First-principles data

crystal & space group & case & observed & functional & remark & result \\
\hline
SnTe & Pm-3m, No. 221 & at 8 GPa & - & v2-sregTM & - & mean density of states in a window of roughly ±0.2 eV centred on EF 0.607 states/eV per atom; Fermi-surface average of vF 9.504 10⁵ m/s \\
Mo2W3Ta3 & Immm, No. 71 & +2.4% uniaxial strain along [001], other dimensions held & - & HSE06 hybrid DFT & - & mean density of states in a window of roughly ±0.2 eV centred on EF 0.456 states/eV per atom; strain energy per atom 11.89 meV/atom; σ_uniaxial (tensile > 0) 9.487 GPa \\
TiHfSe3Te & Cm, No. 8 & - & - & r2SCAN-L & - & mean density of states in a window of roughly ±0.2 eV centred on EF 0.223 states/eV per atom \\
Pt3Co4Nb2 & P-3m1, No. 164 & - & - & BEEF-vdW & - & mean density of states in a window of roughly ±0.2 eV centred on EF 1.184 states/eV per atom; spin polarization P close to the Fermi level -48.59 %; maximum local spin moment 1.438 Bohr magnetons \\
ZnRuBa2O6 & Fm-3m, No. 225 & - & - & r2SCAN+D3(BJ)-ATM & not the ground state & mean density of states in a window of roughly ±0.2 eV centred on EF 0.501 states/eV per atom; spin polarization P close to the Fermi level 100 %; maximum local spin moment 1.186 Bohr magnetons \\
SnCoCuAg & Pmmm, No. 47 & - & - & HSE06 hybrid DFT & - & mean density of states in a window of roughly ±0.2 eV centred on EF 0.349 states/eV per atom; Fermi-surface average of vF 6.006 10⁵ m/s \\
In4Ir & Im-3m, No. 229 & on the lattice of FeIn4 & - & MS-B86bl & - & mean density of states in a window of roughly ±0.2 eV centred on EF 0.741 states/eV per atom \\
Cr3NbC4 & Pm-3m, No. 221 & -3% biaxial strain in the (001) plane & - & r2SCAN meta-GGA & - & mean density of states in a window of roughly ±0.2 eV centred on EF 0.529 states/eV per atom; spin polarization P close to the Fermi level 72.69 %; maximum local spin moment 2.038 Bohr magnetons \\
Au5CaSi2 & Immm, No. 71 & -0.5% uniaxial strain along [010] & - & DFT (PBEsol) & - & mean density of states in a window of roughly ±0.2 eV centred on EF 0.319 states/eV per atom; strain energy per atom 0.221 meV/atom; σ_uniaxial (tensile > 0) -0.769 GPa \\
L21 InPd2Mn & - & +2% biaxial strain in the (001) plane & unstrained InPd2Mn (Fm-3m): ordered moment = 4.3 μB (powder, for Mn, neutron diffraction) & LDA (VWN) & - & mean density of states in a window of roughly ±0.2 eV centred on EF 0.532 states/eV per atom; Fermi-surface average of vF 6.101 10⁵ m/s; spin polarization P close to the Fermi level -27.98 %; maximum local spin moment 3.831 Bohr magnetons \\
MoNb & Pm-3m, No. 221 & -1% uniaxial strain along [110] & - & DFT (PBEsol) & - & mean density of states in a window of roughly ±0.2 eV centred on EF 0.566 states/eV per atom; Fermi-surface average of vF 8.618 10⁵ m/s; strain energy per atom 1.202 meV/atom; σ_uniaxial (tensile > 0) -2.272 GPa \\
Al2PtTi & P4/mmm, No. 123 & on the lattice of TiNiAl2 & - & r2SCAN+rVV10 & - & mean density of states in a window of roughly ±0.2 eV centred on EF 0.306 states/eV per atom; Fermi-surface average of vF 4.860 10⁵ m/s \\
Pd5Sr & F-43m, No. 216 & - & - & HSE06 hybrid DFT & - & mean density of states in a window of roughly ±0.2 eV centred on EF 0.580 states/eV per atom \\
SnInAg & F-43m, No. 216 & on the lattice of CuInSn & - & DFT-LDA & - & mean density of states in a window of roughly ±0.2 eV centred on EF 0.309 states/eV per atom; Fermi-surface average of vF 12.12 10⁵ m/s \\
In & I4/mmm, No. 139 & - & - & AM05 & - & mean density of states in a window of roughly ±0.2 eV centred on EF 0.415 states/eV per atom; Fermi-surface average of vF 15.64 10⁵ m/s \\
HfSTe & Aem2, No. 39 & +6.75% shear strain between [001] and [010] & - & r2SCAN+D3(BJ) & - & mean density of states in a window of roughly ±0.2 eV centred on EF 0.169 states/eV per atom; strain energy per atom 16.46 meV/atom; shear stress τ 2.883 GPa \\